Computed values

According to DFT (r2SCAN), α-Zr (P63/mmc) has a compression modulus of 95 GPa. Measurements on Zr (P63/mmc) find a bulk modulus of 92 GPa (hcp (alpha), 300 K, XRD P-V-T data). At the DFT (r2SCAN) level, γ-molybdenum monocarbide shows a compression modulus of 364 GPa.